Compound	Symmetry	Case	Method	Electron affinity [eV]	expt.
α-GeS	-	two-dimensional (2D) nanosheet, layer count 1	PBE0@PBE	2.69	GeS (Pnma): electron affinity 4.11 eV (photoemission ionisation energy minus band gap)
In3Al2P5	I-4m2, tetragonal	(100) facet, 6.1 Å slab	r2SCAN meta-GGA	4.83	-